BiCuP2Te6 [R-3]
functional: r²SCAN+rVV10
E_f: 0.01 eV/atom

S8Sn4Tl [C2/m]
functional: r²SCAN+rVV10
E_f: -0.48 eV/atom

CuSb3Zr2 [P-4m2]
functional: PBEsol
E_f: -0.52 eV/atom

Bi4O9Zn [P2/c]
functional: r2SCAN
E_f: -1.11 eV/atom

LiInO2 [I41/amd]
functional: HSE06
E_f: -1.77 eV/atom

δ-Al3FeSi2 [Pbcn]
functional: PBEsol
E_f: -0.30 eV/atom

AsO5P [P212121]
functional: r2SCAN
E_f: -1.74 eV/atom

rubidium metaarsenite [Pbcm]
functional: r2SCAN
E_f: -1.64 eV/atom

CaMg26Se27 [Fm-3m]
functional: r²SCANh
E_f: -1.53 eV/atom

zincblende cadmium sulfide [F-43m]
functional: r²SCAN+rVV10
E_f: -0.78 eV/atom
lab value: formation enthalpy = -148 kJ/mol (give or take 0.022, at 298 K, by oxide melt solution calorimetry)

V2SiO5 [I41/amd]
functional: r²SCANh
E_f: -2.93 eV/atom

Br6O4Pr3Ta [P63/m]
functional: r²SCAN+rVV10
E_f: -2.76 eV/atom

TmBiTe3 [R3m]
functional: r²SCAN+D4
E_f: -0.93 eV/atom

Sc2Rh [I4/mmm]
functional: r2SCAN
E_f: -0.67 eV/atom

O2SrY2 [I4/mmm]
functional: r²SCAN+rVV10
E_f: -2.54 eV/atom

Zr3Ru [I-42m]
functional: r2SCAN
E_f: -0.30 eV/atom